At the r2SCAN level, the (110) surface of NiNbO<sub>4</sub> in I4<sub>1</sub>md, No. 109 (film thickness 9.3 Å) shows an ionization potential (IP) of 7.5 eV.
According to HSE06, Y replacing Ti in δ′-dititanium nitride (sublattice concentration 1/20) has a substitution energy of 1.7 eV.
At the TASK level, the (110) surface of YTaN<sub>2</sub>O in Pmc2<sub>1</sub>, No. 26 (film thickness 6.3 Å) shows an ionization potential (IP) of 6.1 eV.
According to r2SCAN, a neutral vacant vanadium site (site 1 of 2) in ZrV<sub>3</sub>C<sub>4</sub> in R-3m, No. 166 (calculated in a cell of 32 atoms) has an average outward displacement of the defect's nearest neighbors of 0.053 Å and a displacement d<sub>max</sub> of the most displaced host atom of 0.077 Å.
At the PBEsol level, Fe<sub>2</sub>Pt<sub>6</sub>Ni in Fmmm, No. 69 shows a density of 17.83 g/cm³, a mean nearest-neighbour distance of 2.595 Å, an a of 3.849 Å, a lattice constant b of 11.23 Å, a lattice constant c of 11.56 Å and an average distance between Fe and its 12 nearest neighbours of 2.654 Å.
According to HSE06, a freestanding sheet of In<sub>8</sub>Te<sub>3</sub>Se<sub>3</sub>S<sub>2</sub> has a calculated band-gap energy of 2.1 eV.
According to TASK, a neutral Se vacancy (site 2 of 2) in Nb2WSe2Te4 in P3m1 (36-atom cell) has a D(E) averaged from about 0.4 eV below to about 0.4 eV above E<sub>F</sub> of 0.597 states/eV per atom.
According to PBEsol+D3(BJ), the (010) surface of In3Ga2AsSb4 in Cm (4.4 Å film) has an ionization potential (IP) of 4.8 eV.
At the WC level, the (001) surface of Ca<sub>4</sub>PtAu in C2/c, No. 15 (film thickness 10.9 Å) (remark: doubtful: it includes the strain energy of another functional's geometry) shows a surface energy σ of 0.9 J/m^2.
According to PBEsol, Sb replacing P in silver orthothiophosphate in Pmn2<sub>1</sub>, No. 31 (sublattice concentration 1/4) has a calculated largest energy gap near the Fermi level of 0.616 eV and a calculated energy gap between occupied and unoccupied states of 0.616 eV. Experiment gives undoped Ag3PS4 (Pmn21) a band gap of 2.43 eV (powder, diffuse reflectance).
According to HSE06, Li2SiGe3As6 in P1 has a mean atomic volume of 23 Å^3/atom.
According to OFR2, a neutral Ti vacancy (4-fold site) in Ti4N3 in Cmmm (28-atom cell) has a D(E) averaged from about 0.4 eV below to about 0.4 eV above E<sub>F</sub> of 0.420 states/eV per atom.
At the PET-MAD-S 1.6 (machine-learned potential) level, NaMg<sub>2</sub>AlS<sub>4</sub> in I-42m, No. 121 shows a lowest zone-centre optic mode frequency (negative when imaginary) of 116.7 cm⁻¹.
According to N12, the (110) surface of Hf<sub>5</sub>CN<sub>4</sub> in I4/mmm, No. 139 (film thickness 9.0 Å) has an electron work function of 2.0 eV.
At the LDA level, neutral antisite Ta on the Hf sublattice (next to 6 Te) in Hf<sub>2</sub>TaSe<sub>3</sub>Te<sub>3</sub> in P3m1, No. 156 (36-atom supercell, elemental reference states) (remark: doubtful: it includes the strain energy of another functional's geometry) shows a formation energy of 1.4 eV.
At the r2SCAN level, the (100) surface of ScCoC2 in P4/nmm (11.6 Å film) shows a D(E) averaged from about 0.2 eV below to about 0.2 eV above E<sub>F</sub> of 0.237 states/eV per atom.